DFT results

| Compound | Space group | experiment | Theory | Curie–Weiss temperature [K] |
|---|---|---|---|---|
| CrRh2Pd | P4/mmm, no. 123 | - | DFT-r2SCAN | -510 |
| CuAl2O4 spinel | - | - | DFT-r2SCAN | -6.5 |
| SrNi3Pd4O12 | Im-3, no. 204 | - | DFT-r2SCAN | 5.4 |
| Gd4BC2Br3 | P21/m | - | DFT-r2SCAN | 79 |
| VCo2Cu | Fm-3m, no. 225 | - | DFT-r2SCAN | -361 |
| V2NiPt8 | Immm, no. 71 | - | DFT-r2SCAN | 89 |
| EuRhAl4Si2 | P4/mmm, no. 123 | Curie-Weiss temperature = 6.9 K (in the basal plane, from the magnetic susceptibility, on a single crystal) | r²SCAN+U | -5.5 |
| Ca2Ru2O7 | Fd-3m, no. 227 | - | DFT-r2SCAN | -559 |
| NiMn2O4 | Fdd2, no. 43 | NiMn2O4 (Fd-3m): Curie-Weiss temperature = -392 K | DFT-r2SCAN | -409 |
| Sr2FeAlO5 | Cmc21 | - | r²SCAN+U | -79 |
| Sr3CaMn2Ti2O12 | Cmm2, no. 35 | - | DFT-r2SCAN | -236 |
| Ca2CoIrO6 | P-1, no. 2 | - | DFT-r2SCAN | 58 |